Simulation summary

We ran HSE on FeCo3Pt2 in P2/m (remark: doubtful) and found that its volume is 13.6 Å³ per atom.
In the lab, SiO2 (C2221) at ambient pressure shows a volume of 15.08 Å³/atom (diffraction). When SiO₂ in C222₁ (6 GPa) is calculated with BKS (force field), the volume is 12.5 Å³ per atom.
In the lab, InS (Pnnm) shows a volume of 23.29 Å³/atom (diffraction). When InS in C2/m is calculated with HSE06+D3(BJ), the volume is 25.4 Å³ per atom.
When InAl3As2Sb2 in R3m (at 6 GPa) is calculated with HSE, the volume is 25.3 Å³ per atom.
We ran GFN1-xTB (tight binding) on Ga₄P₃As in P3m1 and found that its volume is 22.9 Å³ per atom.
When Rb₂CaMgF₆ in Fm3̄m (4.5 GPa) is calculated with GGA-PBEsol, the volume is 14.3 Å³ per atom.
When Ba₄MgCd in P4/mmm is calculated with HISS, the volume is 49.8 Å³ per atom.
Experimentally, Al (Fm-3m) has a volume of 16.60 Å³/atom (diffraction). When hexagonal close-packed Al is calculated with HSE, the volume is 16.4 Å³ per atom.